DFT results

compound; space group; case; lab value; functional; volume [Å³ per atom]
fluorite-type LaH2; Fm-3m; +3% biaxial strain in the (110) plane; unstrained LaH2 (Fm-3m): volume 15.09 Å³/atom (diffraction); HISS; 16
Ag2CdSnS3Se; Cm; -; -; PET-MAD-S 1.6 (machine-learned potential); 25
CdZn2S3; Cc; under an applied pressure of 2 GPa; -; Stillinger-Weber (force field); 21
BaCa3Ge8; R32; -1.5% [0001] uniaxial strain; -; HISS; 24
Al2O3; R3m; -1.2% biaxial strain parallel to (10-10); unstrained Al2O3 (R-3c): volume 8.50 Å³/atom (diffraction); rigid-ion Morse (force field); 9
YAsV2O8; I-4m2; -; -; PET-OMat-S (machine-learned potential); 13
HfCu3SeS3; R3m; -; -; PET-MAD-S 1.6 (machine-learned potential); 22
SrMn2H6; P6/mmm; -; -; GGA-PBEsol; 9
W4RhAl5; P4/m; -; -; PET-OMAD-S (machine-learned potential); 15
HfMoS3Te; P3m1; +1.6% biaxial strain parallel to (0001); -; optPBE-vdW; 23
Y3AlN; Pm-3m; -1.6% biaxial strain parallel to (111); -; TM; 21
CsKCdO2; C2/m; -; -; r2SCAN+rVV10; 21
Ti6GaSi; Pm-3; -; -; SG4; 15
HgBe3Se3Te; P3m1; -; -; r2SCAN+rVV10; 21
Zn3MoO6; R3; +1% biaxial strain parallel to (0001); -; GGA-PBEsol; 11
MgZnGa; F-43m; -; -; r2SCAN+rVV10; 19
Ti4N3; Cmmm; -; -; r²SCAN; 11
Ba3Lu2O7; I4/mmm; at 3 GPa; -; GGA-PBEsol; 16
NaInTe2; I-42d; -; NaInTe2 (I4/mcm): volume 31.53 Å³/atom (diffraction); r2SCANh; 38
Sr2ZnO3; Pnma; -; -; HSE; 15
ZrWSn2S8; C2/m; -; -; r²SCAN; 24
InGaNAs; R3m; -1% biaxial strain parallel to (0001); -; r2SCAN+D4; 19
CsRb2As; Fm-3m; -; -; r²SCAN; 39
Cu2ZnSnS4; I-4; -; volume 20.02 Å³/atom (293 K, diffraction); HSE; 20
Mg3Ca; Pm-3m; -; -; WC; 26
Ca2LaBiO6; R-3; -; -; r2SCAN+rVV10; 15
HfTiMoPd; P4mm; -; -; r²SCAN; 17
AlB2; P6/mmm; -; -; HSE; 8
Ca3AsBrCl2; P4/mmm; -; -; GGA-PBEsol; 27
SrCuGe; P-6m2; -; -; r2SCAN+SOC; 23
RbScTe2; P63/mmc; -; -; MACE-MPA-0 (machine-learned potential); 35
Ti2RuMoN4; P-6m2; -; -; OFR2; 10